DFT-r2SCAN predicts that trigonal InAl3As3Sb (P3m1) has a V/N of 25.8 Å³ per atom.
DFT-PBEsol gives a (001) film of TaRh2 intermetallic (about 12 Å thick, with Co for the outermost Rh) a DOS near EF (about ±0.2 eV) of 0.638 states/eV per atom.
PET-OMat-S (machine-learned potential) predicts that monoclinic HfZr3Ta4Nb4 intermetallic (Cm) has an arithmetic mean of the Voigt and Reuss shear moduli of 32.73 GPa, a Young's modulus (Voigt–Reuss–Hill average) of 90.91 GPa, a highest phonon frequency at q = 0 for the cell used in the calculation of 192.6 1/cm, a ΔE_mix vs. P3m1 HfTaNb and P3m1 ZrTaNb of 0.124 meV atom⁻¹, a νH of 0.389 and a polycrystalline longitudinal elastic wave velocity vl of 4.062 km s⁻¹.
DFT-r2SCAN predicts that indium-site mercury (Hg(In)) (site 2 of 2) in orthorhombic In3AlAs2Sb2 (Amm2) (1 in 12) has a cell parameter a of 4.343 Å, a cell parameter along the b axis of 8.840 Å, a c of 12.56 Å, an average of the 4 shortest interatomic distances from the doping site of 2.726 Å and a relative variation of the volume per atom of -0.288 %.
DFT-HSE06 predicts that magnesium aluminium oxide spinel has a polycrystalline longitudinal elastic wave velocity vl of 9.830 km s⁻¹, a vt (polycrystal) of 5.467 km s⁻¹ and a Debye temperature from elastic constants of 858.4 K. In the lab, it shows a longitudinal speed of sound of 9.94 km/s (spinel), a transverse speed of sound of 5.66 km/s (spinel) and a Debye temperature of 862 K (300 K, from elastic constants, derived from measured elastic moduli at T).
DFT-PBEsol predicts that monoclinic potassium tin hydride KSnH (P2_1/m) (remark: without LO-TO splitting) has a maximum zone-center phonon frequency (no LO-TO splitting) of 1461 1/cm.
DFT-r2SCAN predicts that the (10-11) facet of rhombohedral PtPd3Cu3 intermetallic (R-3) (11.0 Å film) has a DOS near EF (about ±0.2 eV) of 0.946 states/eV per atom.
DFT-r2SCAN predicts that scandium-site tungsten (W(Sc)) in tetragonal yttrium scandium indium oxide Y2Sc2In2O (I4/mmm) (25% W) (remark: doubtful: the average over energy may be far from the value at the Fermi level itself, and can even change the other way) has a DOS near EF (about ±0.4 eV) of 0.521 states/eV per atom.
DFT-r2SCAN predicts that magnesium-site bismuth (Bi(Mg)) (site 2 of 2) in triclinic MgTiSiO5 (P1) (1 in 4) has a total magnetic moment per cell of 1 Bohr magnetons and a maximum atom-resolved spin moment of 0.387 Bohr magnetons.
DFT-r2SCAN predicts that the (11-20) facet of trigonal zirconium tantalum aluminum carbide Zr3Ta2AlC2 (P3m1) (7.9 Å film) has a mean NN distance of 2.329 Å, a height difference between the highest and lowest nuclei in the film of 6.589 Å and a shortest nearest-neighbor distance of 2.068 Å.
HSE12s predicts that a sheet of monoclinic CrSeI (P2_1/m) (2 layers) has an electron affinity (EA) of 4.41 eV.
GAM gives the (10-10) facet of trigonal titanium manganese oxide TiMn2O6 (P-31m) (16.5 Å film) (remark: not the ground state) a magnetic moment per atom of 0.67 μ_B/atom.
DFT-r2SCAN predicts that a neutral aluminum-on-indium antisite defect (Al(In)) (site 1 of 2) in orthorhombic indium gallium aluminum arsenide In2GaAl2As5 (Imm2) (30-atom cell) has an average outward breathing displacement of the defect's nearest neighbours of -0.142 Å and a largest displacement of a host atom of 0.143 Å.
TM predicts that orthorhombic TaSe2 (tantalum(IV) selenide) (Cmce) has a DOS near EF (about ±0.4 eV) of 0.670 states/eV per atom.
r2SCAN+D3(BJ)-ATM gives the (0 1 0) facet of orthorhombic SrRhZn intermetallic (Pnma) (9.0 Å film) a specific surface energy of 0.98 J/m².
DFT-PBEsol predicts that a neutral oxygen vacancy defect (Vac(O)) (site 3 of 3) in monoclinic Sc5NO5 (C2/m) (33-atom cell, from the pure elements) has a defect formation energy of 6.67 eV.
DFT-HSE06 gives As substituting for Cu in delafossite ScCuO2 (R-3m) (1 in 7) a calculated largest Eg near the Fermi energy of 1.283 eV, a calculated energy gap between occupied and unoccupied states of 1.233 eV and a total magnetic moment per cell of 2 Bohr magnetons. As measured, undoped ScCuO2 (3-layer polytype, R-3m) has an optical gap of 3.88 eV (powder, UV-vis absorption spectra).
vdW-DF2 gives rhombohedral lithium lanthanum iron oxide LiLa2FeO6 (R-3) (remark: not the ground state) a maximum atom-resolved spin moment of 2.286 Bohr magnetons.
DFT-PBEsol gives In substituting for Zn (next to 8 Hf, 1 Pt and 5 Zn) in Hf5PtZn4 (P4/mmm) (1 in 16) a DOS near EF (about ±0.4 eV) of 0.596 states/eV per atom.
optB88-vdW predicts that the (10-10) facet of hexagonal tantalum tungsten germanide TaWGe (P-62m) (6.1 Å film) has a work function Φ of 4.84 eV.
r2SCAN+rVV10+SOC predicts that a sheet of monoclinic Zr2TiS3Se3 (Cm) (1 layer) has an ionization potential of 5.91 eV.
DFT-PBEsol gives orthorhombic lanthanum nickel antimonide La4Ni3Sb8 (Fmm2) a DOS near EF (about ±0.4 eV) of 0.580 states/eV per atom.
HSE06+D3(BJ) predicts that zinc-site cadmium (Cd(Zn)) (site 1 of 2) in orthorhombic tin zinc oxide Sn3ZnO4 (Amm2) (1 in 4) has a calculated largest Eg near the Fermi energy of 0.716 eV and a calculated energy gap between occupied and unoccupied states of 0.716 eV.
DFT-PBEsol gives D03 Mg3Pr a magnetic moment per atom of 0.59 μ_B/atom.